* orthorhombic Na2SiO3 [Cmc21], +2% biaxial strain in the (010) plane, other dimensions held: PBEsol energy relative to the unstrained cell 4.113 meV/atom, mean in-plane stress, positive in tension 2.756 GPa
* monoclinic TiMoN [P21/c]: PBEsol volume 11.9 Å³/atom
* CaCu2O2 [I41/amd], +1.6% uniaxial strain along [110]: PBE calculated smallest direct gap 1.512 eV
* trigonal Se [P3221], +2% uniaxial strain along [0001], other dimensions held: optB88-vdW hole mass (harmonic mean over directions) 0.288 m_e, energy relative to the unstrained cell 2.593 meV/atom, uniaxial stress, positive in tension 1.685 GPa; vs experiment: unstrained Se (trigonal, P3121): hole mass 1.4 m_e (density-of-states)
* wurtzite GaSb [P63mc]: HSE06 calculated band gap 0.27 eV; vs experiment: GaSb (P63mc): band gap 0.84 eV (nanostructure, monochromated valence EELS onset)
* hexagonal LiAgF2 [P63/mmc]: PBEsol density 5.902 g/cm³, mean distance to the nearest neighbour 2.130 Å, lattice constant a 2.939 Å, lattice constant c 11.49 Å, shortest distance from Ag to another atom 2.457 Å
* tetragonal Zn5Se4Te [I-4m2]: revPBE+D3(BJ) volume 23.5 Å³/atom
* orthorhombic Cs2HgGeCl6 [Amm2]: PET-OMAD-S (machine-learned potential) volume 29.3 Å³/atom
* orthorhombic Li4Cl3Br [Cmmm], -3% uniaxial strain along [100]: LDA calculated smallest direct gap 5.267 eV
* MoTe2, sheet: PBE electron affinity 3.81 eV
* CsPbClBr2 [P4/mmm], at 0.5 GPa: PET-OMAD-S (machine-learned potential) volume 37.9 Å³/atom
* BiTeCl, sheet, -1.6% uniaxial strain along a shortest lattice vector: PBE (remark: doubtful) ionization energy 5.69 eV
* monoclinic PdPtCo2O4 [C2/m]: PBEsol lattice constant a 11.90 Å, lattice constant b 2.812 Å, lattice constant c 4.864 Å, density 9.958 g/cm³, mean distance to the nearest neighbour 1.909 Å, β of the conventional cell 97.84 °
* hexagonal Fe6GaBi [P-6m2]: SevenNet-0 (machine-learned potential) bulk modulus 108 GPa
* SnSSe, sheet: PBE calculated smallest direct gap 1.380 eV
* CdFe2O4 [I41/amd], +4.5% shear strain between [110] and [001]: r2SCAN largest spin moment on one atom 4.081 μB, energy relative to the unstrained cell 5.311 meV/atom, shear stress 3.191 GPa
* rhombohedral NaBiO3 [R-3c]: WC (remark: doubtful: it includes the strain energy of another functional's geometry) formation energy -1.13 eV/atom
* rhombohedral Al2PBr [R-3m], at 2 GPa: PET-OMat-S (machine-learned potential) volume 20.1 Å³/atom
* tetragonal Zn5S4Se [I-4m2]: PBEsol lattice constant a 3.830 Å, lattice constant c 27.05 Å, density 4.470 g/cm³, mean distance to the nearest neighbour 2.336 Å
* Ruddlesden-Popper Ba2SnO4, -2.4% biaxial strain in the (001) plane: PBE (remark: without LO-TO splitting) highest zone-center phonon frequency 646 cm-1
* trigonal Ge2Si9C [P3m1], -0.8% biaxial strain in the (0001) plane: SevenNet-0 (machine-learned potential) volume 19.1 Å³/atom
* orthorhombic NbV2WSi8 [Pmmm], at 4 GPa: PBE longest distance from Si to its first shell of neighbours 2.755 Å, change in volume -2.090 %
* MnTi2SnO6 [R3], +2% biaxial strain in the (0001) plane: CHGNet 0.3.0 (machine-learned potential) volume 12.1 Å³/atom
* orthorhombic La3MnPbO8 [Cmcm]: PBE+U formation energy -2.94 eV/atom
* tetragonal Co2ZrSi2 [I4/mmm], +1.5% biaxial strain in the (001) plane: PET-OMAD-S (machine-learned potential) volume 13.4 Å³/atom
* rhombohedral FeNiSi2O6 [R-3], -1% biaxial strain in the (0001) plane: PBE net magnetic moment 0.60 μB/atom
* Ga3AlAs2Sb2 [R3m], +2.25% biaxial strain in the (0001) plane: MACE-MPA-0 (machine-learned potential) energy relative to the unstrained cell 8.971 meV/atom, mean in-plane stress, positive in tension 2.298 GPa
* HgZnSnS4 [I-4], -1.5% uniaxial strain along [110]: PBEsol volume 23.6 Å³/atom
* BiSbSTe2, sheet: PBE (remark: doubtful) electron affinity 4.14 eV
* trigonal CdMgTe2 [P3m1]: PBEsol volume 33.6 Å³/atom
* orthorhombic RuCo3Si8 [Cmmm], at 2.5 GPa: GFN1-xTB (tight binding) volume 14.2 Å³/atom
* Ca2SeTe [R-3m], -2% biaxial strain in the (10-10) plane: GLLB-SC calculated band gap 3.03 eV